Calculated properties

| formula | symmetry | system | theory | theoretical electronic band gap [eV] | observed |
|---|---|---|---|---|---|
| orthorhombic Ga3AsN2 | Cmc2_1, No. 36 | - | hybrid DFT (HSE06) | 2.32 | - |
| WC-type RuB | - | +2% biaxial strain in the (10-10) plane, other dimensions held | hybrid DFT (HSE06) | 0.00 | - |
| trigonal Li2TeBr6 | P-31m, No. 162 | - | MVS | 2.99 | - |
| tetragonal TiNbAu | P4/nmm, No. 129 | at 16 GPa | hybrid DFT (HSE06) | 0.00 | - |
| orthorhombic GaAl2P3 | Imm2, No. 44 | - | hybrid DFT (HSE06) | 2.30 | - |
| rhombohedral Ba3Bi2Se6 | R-3m, No. 166 | on the lattice of Sr3Bi2Se6 | hybrid DFT (HSE06) | 1.06 | - |
| tetragonal La2Mn2O3S2 | I4/mmm, No. 139 | - | optB86b-vdW | 0.40 | - |
| hexagonal LaCu2Ag3 | P6/mmm, No. 191 | - | DFT (r2SCAN) | 0.00 | - |
| monoclinic In2GaAlSb4 | Pm, No. 6 | - | GW (G₀W₀@HSE06) | 0.65 | - |
| RhPd3 | I4/mmm | - | r2SCAN+rVV10 | 0.00 | - |
| orthorhombic WO2Cl2 | Pmc2_1, No. 26 | -1% biaxial strain in the (100) plane | GLLB-SC | 3.52 | unstrained WO2Cl2 (Cc): band gap 2.8 eV (UV-vis diffuse reflectance) |
| trigonal NaSrInF6 | P312, No. 149 | at 7.5 GPa | hybrid DFT (HSE06) | 8.02 | - |
| cristobalite-type GeO2 | P4_12_12, No. 92 | - | hybrid DFT (HSE06) | 5.50 | GeO2 (rutile, P42/mnm): band gap 4.68 eV (10 K, optical absorption) |
| monoclinic Zn2PbSeS3 | Cm, No. 8 | on the lattice of Zn2SnSeS3 | DFT (PBEsol) | 0.17 | - |
| Sb2S3 | P21/m | - | hybrid DFT (HSE06) | 1.33 | Sb2S3 (orthorhombic, Pnma): band gap 1.72 eV (298 K, direct) |
| rock-salt HfN | Fm-3m, No. 225 | +5.4% shear strain between [001] and [110] | DFT-LDA | 0.00 | unstrained HfN (Fm-3m): band gap 0 eV (a metal, no gap) |